First-principles data

compound, space group, system, method, remark, result, experimental value
tetragonal MoSi2, -, -1.5% biaxial strain parallel to (110), PBE, -, V/N 13.2 A^3/atom, unstrained MoSi2 (I4/mmm): volume = 13.42 Å³/atom (diffraction)
Ru2GeSi, P21, -, SevenNet-l3i5 (machine-learned potential), -, V/N 14.1 A^3/atom, -
rutile-type IrO2, -, "uniaxial [110] strain of -3%, laterally clamped", r2SCAN+SOC, -, "near-Fermi-level density of states (DOS, window half-width ≈ 0.2 eV) 0.432 states/eV per atom; energy difference ΔE with respect to the unstrained lattice 17.16 meV atom⁻¹; longitudinal stress in uniaxial tension (+) or compression (−) -17.91 GPa", -
TaMoCuAl5, P4/mmm, -, r2SCAN, -, E_form -0.27 eV/atom, -
lacunar spinel V4GaS8, F-43m, -1.2% axial strain in the [001] direction, LDA, -, largest local magnetic moment (spin contribution) 1.154 Bohr magnetons, "unstrained V4GaS8 (rhombohedral lacunar spinel, R3m): ordered moment = 0.22 μB (for V, 1.5 K, powder neutron diffraction)"
TaAl, P4/mmm, -, PBE, -, ρ_calc 10.26 g cm⁻³; average nearest-neighbor distance 2.831 angstrom; cell length a 2.831 angstrom; unit-cell parameter c 4.198 angstrom; average Ta-site bond length (12 nearest neighbors) 2.877 angstrom, -
Sc3In2Al3N8, Cm, -, B3LYP, -, computed band gap 3.48 eV, -
Sn6PbSi3, Cm, -, SevenNet-0 (machine-learned potential), without LO-TO splitting, ω_max(Γ) 396 cm^-1, -
Cr3NaN, P-4m2, -, PBE, -, V/N 13.5 A^3/atom, -
Ta3Nb4Ru7, P4mm, +0.75% biaxial strain parallel to (001), PBE, -, "near-Fermi-level density of states (DOS, window half-width ≈ 0.4 eV) 0.939 states/eV per atom; average in-plane normal stress (+ tensile, − compressive) 1.838 GPa", -
CeLaRu4, F-43m, -, LDA (VWN), doubtful, "near-Fermi-level density of states (DOS, window half-width ≈ 0.2 eV) 0.992 states/eV per atom", -
Al2Ag3In3, P-6m2, -, BLYP, doubtful: it relaxed to a cell whose proportions differ from the given one's by over 8%, V/N 24.3 A^3/atom, -